Calculated properties

Q: What does r2SCAN+SOC give for GaAlInP2As (C2)?
A: The reciprocal of the direction-averaged inverse hole effective mass is 0.237 m_0 and the ΔH_mix relative to InAl2P2As (Imm2) and InGa2P2As (Imm2) is 1.835 meV/atom.

Task: estimate the DFT-PBEsol result for Mn_Ti (site 4 of 4) in Al9NiRu2Ti4 (P4mm) (1 in every 8 substituted).
Answer: density of electronic states g(E) within roughly 0.4 eV on either side of the Fermi level 0.696 states/eV per atom, spin polarization ratio near the Fermi energy -5.11 %, total magnetization of the cell 2.062 μB and max. atomic spin moment m_s 2.683 μB

Q: What does GAM give for MnCoCaGe2 (I-4m2)?
A: The density of electronic states g(E) within roughly 0.2 eV on either side of the Fermi level is 0.493 states/eV per atom, the spin polarization ratio near the Fermi energy is 16.74 % and the max. atomic spin moment m_s is 3.000 μB.

Q: What does MGGAC give for Cr2MnGeTe6 (R3)?
A: The density of electronic states g(E) within roughly 0.4 eV on either side of the Fermi level is 0.309 states/eV per atom, the spin polarization ratio near the Fermi energy is 58.87 % and the max. atomic spin moment m_s is 3.898 μB.

Task: estimate the PET-OMAD-S (machine-learned potential) result for MgLiCsS2 (I-4m2).
Answer: elastic constant C44 14.44 GPa, Voigt-Reuss-Hill Poisson ratio ν_VRH 0.211, isotropic aggregate V_P 4.092 km s⁻¹, polycrystalline transverse sound velocity 2.475 km s⁻¹ and elastic Debye temperature θ_D 282.8 K

Q: What does SOGGA give for ZnPbSeTe (P3m1)?
A: The theoretical direct band gap is 0.518 eV.

Q: What does DFT-PBEsol give for Pd_Ni (next to 4 Fe, 4 Mn and 4 Ni) in Ni3Fe3Mn2 (P4mm) (1 in every 12 substituted) (remark: doubtful)?
A: The a is 3.505 Å, the lattice constant c is 7.037 Å, the mean dopant–neighbour distance over the 12 closest atoms is 2.537 Å and the volume change per atom is 1.908 %.

As measured, PtS (P42/mmc) has a volume of 18.36 Å³/atom (diffraction).
Task: estimate the BEEF-vdW result for PtS (Fm-3m).
Answer: cell volume per atom 16.4 Å3/atom

Task: estimate the DFT (r2SCAN) result for Cl substituting for Se in Sc5CSe4 (I4/m) (1 in 12).
Answer: a 8.464 Å, lattice constant c 5.294 Å, mean dopant–neighbour distance over the 6 closest atoms 2.820 Å and volume change per atom -0.336 %

Q: What does DFT (r2SCAN) give for BiLi2CsBr6 (R-3)?
A: The reciprocal of the direction-averaged inverse hole effective mass is 2.315 m_0.

Task: estimate the LAK result for neutral Pd_i in PdRb2F3Cl (Amm2) (28-atom cell, μ_i = μ_i(pure element)) (remark: doubtful: it includes the strain energy of another functional's geometry).
Answer: E_f 1.45 eV

Task: estimate the DFT-PBEsol result for the (100) NiPtFe2 surface (I-4m2) (film thickness 3.7 Å).
Answer: surface formation energy 2.50 J/m^2